compound, symmetry, system, observed, theory, remark, calculated smallest direct gap [eV]
NaAgCl2, P4/mmm, "+2.4% (110) biaxial strain, out-of-plane dimension fixed", -, GW (G0W0 from PBE), -, 5.200
PbGeSi4N8, F-43m, -, -, B3LYP, -, 3.726
Ca4AsBiO, I4mm, -, -, WC, -, 1.255
boron nitride, P63/mmc, starting model isostructural with NiAs, "BN (hexagonal (layered), P63/mmc): smallest direct gap = 6.42 eV (film, 300 K, photocurrent excitation spectroscopy)", PBE0@PBE, -, 7.225
BaSrZr2O6, Amm2, under biaxial strain of -1% in the (001) plane, -, DFT-LDA, -, 3.443
Ruddlesden-Popper dibarium stannate, -, "+3% (110) biaxial strain, out-of-plane dimension fixed", -, PBE0@PBE, -, 4.914
CaSc2Si2O8, P-3c1, under biaxial strain of -2.4% in the (0001) plane, -, HSE06 hybrid DFT, -, 6.364
HfZrTi2O8, P2, +1% uniaxial strain along [010], -, mBJ, -, 4.001
WSeTe, -, "2D sheet, strained +3% along both in-plane axes", -, DFT (PBE), -, 1.046
LaCuNCl, R3m, pressurized to 3 GPa, -, HSEsol, -, 3.393
GeSi5N8, I-4, "+4.5% (100) biaxial strain, out-of-plane dimension fixed", -, DFT (PBEsol), -, 2.896
Zn3As2S2Cl8, C2/m, at 2 GPa, -, DFT (PBEsol), -, 2.446
AlGa3P4, P-43m, -, -, DFT (PBE), -, 1.703
sodium bismuth disulfide, R-3m, -, "NaBiS2 (alloy, Fm-3m): band gap = 1.4 eV (nanostructure, optical absorption)", DFT (PBE), -, 1.607
anhydrous magnesium chloride, P42/mnm, under biaxial strain of -2% in the (001) plane, unstrained MgCl2 (R-3m): band gap = 7.5 eV (estimated from Cl K X-ray emission and absorption spectra), DFT (PBE), -, 4.580
fluorite cadmium difluoride, -, -, smallest direct gap = 8.4 eV, GW (G0W0 from PBE), -, 5.957
SnSi7C8, P3m1, +4.5% shear deformation between [11-20] and [0001], -, GFN1-xTB (tight binding), -, 2.368
YScAlN3, P3m1, -, -, r2SCAN meta-GGA, -, 1.882
HfSeTe, -, "sheet, +3% biaxial strain in its plane", -, DFT (PBEsol), doubtful: the gap is so narrow that the bands may be crossed or inverted, 0.739
Cs2Pb2Cl3Br3, Cm, "+1.6% (100) biaxial strain, out-of-plane dimension fixed", "unstrained CsPbBr1.5Cl1.5 (alloy, Pnma): band gap = 2.6 eV (diffuse reflectance)", HSE06@PBE, -, 2.339
HgMg2SeTe2, P3m1, -, -, GW (G0W0 from PBE), -, 0.886
Cs2RbBiF6, Fm-3m, -, -, HSE06@PBE, -, 6.293
lead(II) titanate, P4mm, under biaxial strain of +2.4% in the (001) plane, -, GW (G0W0 from PBE), -, 3.053
K3ClI2, P-3m1, "+2.4% biaxial strain in the (11-20) plane, other dimensions held", -, PBE0, -, 5.342
NaH, Fm-3m, -, -, HSE06 hybrid DFT, -, 5.762
ScAlP2, P3m1, -, -, HSE06 hybrid DFT, -, 2.698
hafnium(IV) selenide, -, 2D sheet, -, HSE06 hybrid DFT, -, 2.208
Hg3S2Te, C2, under biaxial strain of +3.6% in the (100) plane, -, HSE06 hybrid DFT, -, 1.251
BaPbTi2O6, Pmm2, using the BaPbZr2O6 cell parameters, -, DFT (PBEsol), -, 1.899
orthorhombic lanthanum orthochromite, -, (110)-layered antiferromagnetic order, LaCrO3 (Pnma): band gap = 3.21 eV (powder), DFT (PBE), -, 1.476
ScGaAl2N4, P4mm, -2% uniaxial strain parallel to [100], -, DFT (PBE), -, 0.666
germanium(II) sulfide, -, 2D sheet, -, PBE0@PBE, -, 3.165